Calculated properties

1. B2 ruthenium aluminide (Pm3̄m), +2.4% biaxial strain in (001), no Poisson relaxation: DFT-r2SCAN density of states N(E) averaged over approximately EF ± 0.2 eV 0.803 states/eV per atom, average electron speed at the Fermi level 5.508 10⁵ m/s, E(ε) − E(0) 22.39 meV/atom, mean biaxial stress (tension positive) 10.81 GPa
2. K₂TiMoO₆ (P4/mmm), under an applied pressure of 15 GPa: DFT-r2SCAN density of states N(E) averaged over approximately EF ± 0.2 eV 0.088 states/eV per atom
3. palladium: DFT-r2SCAN density of states N(E) averaged over approximately EF ± 0.2 eV 2.067 states/eV per atom, average electron speed at the Fermi level 2.897 10⁵ m/s, isotropic shear modulus μ (Hill approximation) 41.47 GPa, Hill Young's modulus EH 115.8 GPa, elastic tensor component C11 215.6 GPa, elastic tensor component C12 171.9 GPa [experiment: shear modulus 48.3 GPa, Young's modulus 124 GPa (fcc), C11 227.1 GPa (cubic, single crystal), C12 176.1 GPa (0 K, low-temperature limit)]
4. VTaC₂ (R3̄m): DFT-PBE density of states N(E) averaged over approximately EF ± 0.2 eV 0.419 states/eV per atom, average electron speed at the Fermi level 4.801 10⁵ m/s
5. Cd₃SeTe₂ (P3̄m1), under an applied pressure of 1.5 GPa: r²SCAN+rVV10 (remark: doubtful) density of states N(E) averaged over approximately EF ± 0.2 eV 0.240 states/eV per atom
6. CsCl-type lithium auride (Pm3̄m), +3% [001]/[110] shear strain: PBE+D3(BJ) density of states N(E) averaged over approximately EF ± 0.2 eV 0.266 states/eV per atom, E(ε) − E(0) 2.220 meV/atom, τ 1.623 GPa
7. Ag₃Cu₂NiSn₂ (R3m), under an applied pressure of 4 GPa: DFT (LDA) density of states N(E) averaged over approximately EF ± 0.2 eV 0.347 states/eV per atom
8. NiSe (P42/mmc), -3% uniaxial strain along [001]: DFT (LDA) (remark: doubtful: the average over energy may be far from the value at the Fermi level itself, and can even change the other way) density of states N(E) averaged over approximately EF ± 0.2 eV 0.469 states/eV per atom